First-principles data

Sr2ZnOsO6 in P4/mmm by PET-OMat-S (machine-learned potential) => wavenumber of the lowest-lying optical phonon at the Brillouin zone centre (negative if imaginary) -136.0 cm-1
Co2PdPtCu4 in P4mm, at 10 GPa by PBE => lattice parameter a 2.644 angstrom, lattice parameter c 13.80 angstrom, density 11.60 g/cc, mean nearest-neighbour distance 2.505 angstrom, shortest Pd–neighbor distance in the first coordination shell 2.573 angstrom, longest Pd bond length in the first coordination shell 2.644 angstrom
KRbSn₂O₃ (potassium rubidium tin oxide) in R-3m, biaxially strained by +1.6% in the (0001) plane, cell otherwise fixed by LDA => wavenumber of the lowest-lying optical phonon at the Brillouin zone centre (negative if imaginary) -83.31 cm-1
Ga₆SbBi₅ in Cm, -1.5% [010] uniaxial strain by BLYP => stress along the uniaxial loading direction (positive for tension) -0.705 GPa
GST-124 (GeSb₂Te₄) in R-3m by r2SCAN+rVV10 (remark: doubtful) => DOS within ~0.2 eV of EF 0.307 states/eV per atom
Co2InGe6 in P4/mbm by PBE => net magnetization 0.0 Bohr magnetons per atom
lead zirconate titanate 50/50 (Pb₂ZrTiO₆) in P4mm, biaxially strained by -2.4% in the (001) plane by r2SCAN+rVV10 => V/N 13 Å^3/atom
diamond-structure metallic lead in Fd-3m by SevenNet-0 (machine-learned potential) => elastic stiffness constant C11 15.74 GPa, elastic stiffness constant C12 11.71 GPa, elastic stiffness constant C44 -3.27 GPa
Sc₂LaS₄I in P4/mmm, -3% axial strain along [100] at fixed cross-section by HSE03 => computed energy gap 1.3 eV
Co-Ag compound Co₃Ag in Pmmm, biaxially strained by +1.5% in the (001) plane by PBE => computed energy gap 0.0 eV
HfSSe in P3m1 by PBE+D3(BJ) => density 6.979 g/cc, mean nearest-neighbour distance 2.583 angstrom, lattice parameter a 3.661 angstrom, lattice parameter c 5.934 angstrom, mean bond length between the Hf site and its 6 nearest neighbours 2.605 angstrom
CrFeCl₄ (chromium iron chloride) in Cm, biaxially strained by -1.2% in the (001) plane by LDA => V/N 19 Å^3/atom
MoSSe in P6₃mc by PBE+D3(BJ) => V/N 18 Å^3/atom
Ta₄SnC₃Ge₂ in P3m1 by PET-MAD-S 1.6 (machine-learned potential) (remark: doubtful: it relaxed to a cell whose proportions differ from the given one's by over 8%) => V/N 17 Å^3/atom
AlGa₄AsPSb₃ in Cm, +1.5% [001] uniaxial strain by PBE => longest As bond length in the first coordination shell 2.550 angstrom, mean strain normal to the load axis -0.257 %
A15 GaMo₃ in Pm-3n, +0.75% [001] uniaxial strain by PBE => DOS within ~0.2 eV of EF 0.462 states/eV per atom, E_strain 0.889 meV per atom, stress along the uniaxial loading direction (positive for tension) 2.676 GPa
Sr₆Co₃NiO₁₂ (strontium cobalt nickel oxide) in P1 by PBE+U => net magnetization 0.3 Bohr magnetons per atom
β-cobalt metal by PBE => elastic stiffness constant C12 174.1 GPa, elastic stiffness constant C44 145.1 GPa, maximum local spin moment 1.641 μ_B, ν (Hill average) 0.295, longitudinal acoustic velocity (polycrystalline average) 6.213 km/s, isotropic aggregate VS 3.348 km/s; vs measured: C12 = 160 GPa (298 K), C44 = 92 GPa (298 K), Poisson's ratio = 0.337 (β (fcc), 298 K); Co (P63/mmc): longitudinal speed of sound = 5.73 km/s (polycrystal), transverse speed of sound = 3.049 km/s (298 K); Co (cubic close-packed (fcc), nanocrystalline, Fm-3m): ordered moment = 1.8 μB (film, 21.6 nm, for Co, 300 K, SQUID magnetometry)
AlCdS₂Cl in P2/m, at 3 GPa by r2SCAN => longest S bond length in the first coordination shell 2.501 angstrom, (V − V0)/V0 -5.774 %
MoNbTi₂O₈ (molybdenum niobium titanium oxide) in C2/m by optB88-vdW => DOS within ~0.4 eV of EF 0.416 states/eV per atom, degree of spin polarisation around EF 24.91 %, maximum local spin moment 1.332 μ_B
Sn₄S₅Se₃ in Cm, biaxially strained by -1.6% in the (001) plane by HSE06@PBE => computed minimum direct band gap 1.128 eV; vs measured: unstrained SnS1.25Se0.75 (alloy, P-3m1): optical gap = 1.71 eV (300 K, piezoreflectance)
B3P2As in Cm by GFN1-xTB (tight binding) => GH 134.9 GPa, Young's modulus (Voigt–Reuss–Hill average) 315.4 GPa, ν (Hill average) 0.169, empirically predicted hardness HV 20.37 GPa, longitudinal acoustic velocity (polycrystalline average) 9.447 km/s, isotropic aggregate VS 5.961 km/s
Ca-V-Bi compound Ca₅V₂Bi₆ in Pbam by PBE => V/N 32 Å^3/atom
MoWS₂Te₂ in P-6m2 by HSE06 => computed minimum direct band gap 0.596 eV
RuPt₃GeSi₃ in Pm, at 16 GPa by r2SCAN => DOS within ~0.2 eV of EF 0.194 states/eV per atom
Sc₂Ba₂CAs₂ in P-6m2 by r2SCAN (remark: doubtful) => DOS within ~0.2 eV of EF 0.235 states/eV per atom
Pb₂Cs₂Cl₃Br₃ in P-4m2, biaxially strained by +3% in the (001) plane, cell otherwise fixed by PBE => CBM effective mass 0.28 m_0
InGaSb₂ (indium gallium antimonide) in Cm, biaxially strained by +2.4% in the (100) plane by PBEsol => longest In bond length in the first coordination shell 2.861 angstrom, relative change in the (100) interplanar spacing -1.327 %
HfWO₅ (hafnium tungsten oxide) in Pmc2₁ by r2SCAN (remark: doubtful: it includes the strain energy of another functional's geometry) => formation energy per atom -2.8 eV atom⁻¹
FeCo₃Ni₃Ge (iron cobalt nickel germanide) in P4mm, -3.6% [100] uniaxial strain by PBEsol => V/N 11 Å^3/atom
indium(II) selenide (InSe), freestanding sheet by PBEsol (remark: without LO-TO splitting) => top zone-centre optical mode 226 cm-1
Na2FeVF7 in Ima2 by r2SCAN => net magnetization 0.2 Bohr magnetons per atom